Simulation summary

1. Al3GaAs4 (space group P-43m): B3LYP theoretical band-gap energy 2.42 eV; vs lab value: Ga0.25Al0.75As (alloy, F-43m): band gap 2.0 eV (300 K, indirect, Schottky barrier photoresponse)
2. stishovite (SiO2) (space group P42/mnm), (101) surface, 9.0 Å film: HSE06@PBE theoretical band-gap energy 5.76 eV; vs lab value: bulk SiO2 (P42/mnm): optical gap 8.75 eV (single crystal, 290 K, optical absorption threshold)
3. orthorhombic GeS (space group Pnma), sheet, 1 layer: rev-vdW-DF2 theoretical band-gap energy 1.65 eV; vs lab value: GeS (Pnma): band gap 1.6 eV (nanostructure, 60 layers, absorption edge)
4. LiF (space group Fm-3m): HSE06@PBE theoretical band-gap energy 10.98 eV; vs lab value: band gap 13.6 eV (direct, at zone centre)
5. BN (space group P-6m2), two-dimensional (2D) nanosheet, 4 layers: HSE06@PBE theoretical band-gap energy 5.64 eV; vs lab value: BN (P-6m2): optical gap 5.83 eV (film, 1 layer, UV-vis absorption)
6. AlSb(110), 8.7 Å film: HSE06@PBE theoretical band-gap energy 1.23 eV; vs lab value: bulk AlSb (F-43m): band gap 1.62 eV (300 K)
7. beta-Li3Sb(110), 13.9 Å film: PBEsol theoretical band-gap energy 1.04 eV; vs lab value: bulk Li3Sb (β, Fm-3m): band gap 1.25 eV
8. WSSe (space group P-3m1), sheet, 2 layers: LDA theoretical band-gap energy 1.08 eV; vs lab value: WSSe (P3m1): optical gap 1.84 eV (film, 1 layer, photoluminescence band centre)
9. Mn(110) (space group Fm-3m), 16.1 Å film: PBE (remark: doubtful) theoretical band-gap energy 0.00 eV; vs lab value: bulk Mn (P4132): band gap 0 eV (a metal, no gap)
10. Pt3Se5S, two-dimensional (2D) nanosheet: GFN1-xTB (tight binding) theoretical band-gap energy 1.09 eV
11. Sc3InAlN5 (space group Imm2): PBEsol theoretical band-gap energy 0.76 eV
12. baddeleyite-type TiO2(010), 7.3 Å film: PBE theoretical band-gap energy 1.90 eV; vs lab value: bulk TiO2 (phase not stated): band gap 3.1 eV (298 K)